Computed values

Task: estimate the MS2 result for orthorhombic AlGa3As4 [Pmm2].
Answer: effective mass of electrons 0.08 m₀

Task: estimate the r2SCAN+D3(BJ) result for tetragonal ZnSn2CdO4 [P4mm].
Answer: directionally averaged hole effective mass (harmonic mean) 0.586 m₀

Task: estimate the LDA result for orthorhombic ZnHgCdTe3 [Imm2].
Answer: E_form -0.3 eV per atom

Q: What does PBEsol give for TaNbC2 [C2/m] (+1.6% uniaxial strain along [001], other dimensions held)?
A: The density of states N(E) averaged over approximately EF ± 0.2 eV is 0.350 states/eV per atom, the energy relative to the unstrained structure is 4.639 meV per atom and the σ_uniaxial (tensile > 0) is 9.182 GPa.

Task: estimate the rigid-ion Morse (force field) result for orthorhombic TiSiO4 (titanium orthosilicate) [Cmmm].
Answer: min. optical phonon freq. at Γ (imag. as negative) 38.32 cm-1

Q: What does r2SCAN+D4 give for rhombohedral Cd5S4Se [R3m]?
A: The cell volume per atom is 26 Å³/atom.

Task: estimate the PBE+D3(BJ) result for monoclinic GaCuCl4 [P2/m] (remark: doubtful).
Answer: directionally averaged hole effective mass (harmonic mean) 5.053 m₀

Q: What does PBE+D3 give for rhombohedral InSb3S6 [R3m]?
A: The effective mass of electrons is 0.23 m₀.

Q: What does PBE give for monoclinic Ga3InO6 [Cm] (+1.5% biaxial strain in the (001) plane)?
A: The cell volume per atom is 12 Å³/atom.

Q: What does PBEsol give for rhombohedral AlInNSb [R3m] (remark: doubtful: it includes the strain energy of another functional's geometry)?
A: The E_form is -0.1 eV per atom.

Task: estimate the PBE result for rhombohedral ZnGeN2 (zinc germanium nitride) [R3m] (+0.8% biaxial strain in the (0001) plane) (remark: without LO-TO splitting).
Answer: highest Γ-point phonon frequency 717 cm-1
In experiments on unstrained ZnGeN2 (Pna21), the highest zone-centre phonon is 785.9 cm⁻¹ (single crystal, polarized micro-Raman).

Task: estimate the TPSS result for trigonal Zr3CN2 [P-3m1] (remark: doubtful: it includes the strain energy of another functional's geometry).
Answer: energy difference ΔE with respect to the C2/m arrangement having 44% dissimilar-atom pairs 8.861 meV per atom

Q: What does Vashishta (force field) give for ZB indium phosphide (-2% uniaxial strain along [111]) (remark: without LO-TO splitting)?
A: The highest Γ-point phonon frequency is 329 cm-1.
Experiment gives InP (F-43m) a highest zone-centre phonon of 304 cm⁻¹ (at room temperature, by Raman scattering, on a single crystal).

Task: estimate the PBEsol result for orthorhombic Ga4W [Immm].
Answer: density of states N(E) averaged over approximately EF ± 0.2 eV 0.376 states/eV per atom

Q: What does rVV10 give for cubic PbNiCoMn [F-43m]?
A: The E_form is 0.3 eV per atom.

Q: What does SCAN give for Mg2STe [P3m1]?
A: The cell volume per atom is 28 Å³/atom.

Task: estimate the WC result for cubic CsPbBr3 [Pm-3m] (+3% biaxial strain in the (111) plane).
Answer: energy relative to the unstrained structure 4.359 meV per atom and mean in-plane normal stress in the tension-positive convention 0.584 GPa

Q: What does PET-OMat-S (machine-learned potential) give for TiZrC2 [P63mc]?
A: The E_form is -0.4 eV per atom.

Task: estimate the GFN1-xTB (tight binding) result for titanium dioxide-II (-0.8% uniaxial strain along [001]) (remark: doubtful).
Answer: effective mass of electrons 4.50 m₀
When unstrained TiO2 (anatase, I41/amd) is measured, the electron mass is 1 m_e (smallest effective mass, slightly oxygen-deficient).

Task: estimate the PBE+U result for Ba2SrMn2O7 [I4/mmm].
Answer: E_form -2.6 eV per atom

Q: What does PBE give for hexagonal Sn3CuAu2 [P63/mmc]?
A: The calculated band gap is 0.0 eV.

Task: estimate the PET-OMAD-S (machine-learned potential) result for alpha-Ga2O3 [R-3c] (+0.5% biaxial strain in the (0001) plane).
Answer: cell volume per atom 10 Å³/atom
Experiment gives unstrained Ga2O3 (C2/m) a volume of 10.44 Å³/atom (273 K, diffraction).

Q: What does PET-OMat-S (machine-learned potential) give for trigonal Mg2CaAs2 [P-3m1]?
A: The cell volume per atom is 24 Å³/atom.
Measurements on it find a volume of 23.26 Å³/atom (diffraction).

Task: estimate the PBE result for a sheet of In3Ga5Se8 (+1% biaxial strain in its plane).
Answer: effective mass of electrons 0.16 m₀

Q: What does CHGNet 0.3.0+D3(BJ) (machine-learned potential) give for 2H-tungsten diselenide (+3% uniaxial strain along [11-20])?
A: The cell volume per atom is 20 Å³/atom.
Experiment gives unstrained WSe2 (P63/mmc) a volume of 20.26 Å³/atom (diffraction).

Q: What does PBEsol give for zinc blende cadmium selenide [F-43m] (+1.5% biaxial strain in the (111) plane)?
A: The energy relative to the unstrained structure is 2.963 meV per atom and the mean in-plane normal stress in the tension-positive convention is 1.258 GPa.

Q: What does r2SCAN give for orthorhombic Ge5Si [Imm2] (+1% biaxial strain in the (001) plane)?
A: The energy relative to the unstrained structure is 1.824 meV per atom and the mean in-plane normal stress in the tension-positive convention is 1.463 GPa.

Q: What does PBE+D3 give for tetragonal BaGeO2S [P4/mmm]?
A: The cell volume per atom is 17 Å³/atom.

Q: What does r2SCAN give for η-InCu2?
A: The E_form is 0.1 eV per atom.
In the lab, it shows a formation enthalpy of -24 kJ/mol (η).

Q: What does LDA give for ZrScPb2 [Pmma] (on the lattice of ZrTiPb2)?
A: The density of states N(E) averaged over approximately EF ± 0.4 eV is 0.720 states/eV per atom.

Task: estimate the PBE result for tetragonal Zr3HfS8 [I-42m].
Answer: lattice parameter along the a axis 6.246 Å, lattice parameter c 12.88 Å, density 4.684 g cm⁻³ and mean NN distance 2.520 Å

Task: estimate the r2SCAN+D3(BJ) result for 3R-MoSSe [R3m].
Answer: density 6.002 g cm⁻³, mean NN distance 2.445 Å and mean distance d_avg of the 6 nearest atoms from the Mo site 2.463 Å